Calculated properties

According to HSE06+D3(BJ), a Br-on-Te substitution (Br_Te) in Mo₂S₃Te (P3̄m1, no. 164) (1/6 substitution) has a computed widest gap near the Fermi level of 0.211 eV and a computed gap between filled and empty levels of 0.000 eV.

At the rev-vdW-DF2 level, an In-on-Mg substitution (In_Mg) in MgMoRh₂ (P4/mmm, no. 123) (1/8 substitution) shows a density of states within about 0.4 eV of the Fermi level of 0.628 states/eV per atom.

At the HISS level, a neutral vanadium-site vacancy (v_V) in V₂RhC (P6₃/mmc, no. 194) (periodic cell with 32 atoms) shows a density of states within about 0.4 eV of the Fermi level of 0.523 states/eV per atom.

According to DD-r2SCANH, a Sr-on-Ba substitution (Sr_Ba) (8-fold site) in Ba₃SiO₅ (I4/mcm, no. 140) (1/12 substitution) has a computed widest gap near the Fermi level of 6.231 eV and a computed gap between filled and empty levels of 6.231 eV.

At the GGA-PBEsol level, a neutral Ni-site vacancy (V_Ni) (site 2 of 5) in MnNi₁₄Sn (P4/mmm, no. 123) (periodic cell with 32 atoms) shows a mean outward shift of the defect site's first shell of neighbours of -0.021 Å and a largest shift of a host atom of 0.042 Å.

According to HSE06, the (11-20) surface of Ti3TaC2N2 (R-3m) (6.1 Å film) (remark: doubtful: it includes the strain energy of another functional's geometry) has a surface energy of 3.38 J/m².

According to optB88-vdW, Sc3Rh2In3 (P-62m) has a density of states within about 0.4 eV of the Fermi level of 0.639 states/eV per atom.

According to GGA-PBEsol, Nb₆WPt (I4/mmm, no. 139) has a computed band gap of 0.00 eV.

At the LDA level, a neutral Sr-site vacancy (V_Sr) in SrPdGe₃ (I4mm, no. 107) (25-atom cell, chemical potentials of the pure elements) (remark: doubtful: it includes the strain energy of another functional's geometry) shows a formation energy of 3.73 eV.

At the HSE06 level, Ca₂Ni₃O₈ (C2/m, no. 12) shows a lattice constant a of 10.90 Å, a lattice constant b of 5.703 Å, a lattice constant c of 4.854 Å, a density of 4.480 g/cm³, a mean distance to the nearest neighbour of 1.901 Å and a β of the conventional cell of 109.3 °.

According to GGA-PBEsol, BaSr7Pb2Te10 (Amm2) (remark: doubtful) has a hole mass (harmonic mean over directions) of 0.227 m_e.

At the HSE06 level, the (112̄0) facet of MgCd₃Se₃Te (P3m1, no. 156) (thickness t = 10.9 Å) shows a computed smallest direct gap of 2.159 eV.

At the HSE06 level, neutral Cu on the P site (Cu_P) in Cu₇P (Fm3̄m, no. 225) (periodic cell with 32 atoms) shows a density of states within about 0.4 eV of the Fermi level of 0.207 states/eV per atom.

At the MACE-MPA-0 (machine-learned potential) level, AgAlSe2 (R-3m) shows a volume of 23.6 Å³ per atom. Measurements on AgAlSe2 (I-42d) find a volume of 23.83 Å³/atom (diffraction).

According to GGA-PBEsol, NaErCl₄ (P2/c, no. 13) has a shortest distance between two atoms of 2.530 Å.

At the HSE06 level, the (101̄0) facet of TlNO₂ (P3₁21, no. 152) (thickness t = 6.4 Å) shows a computed smallest direct gap of 3.280 eV.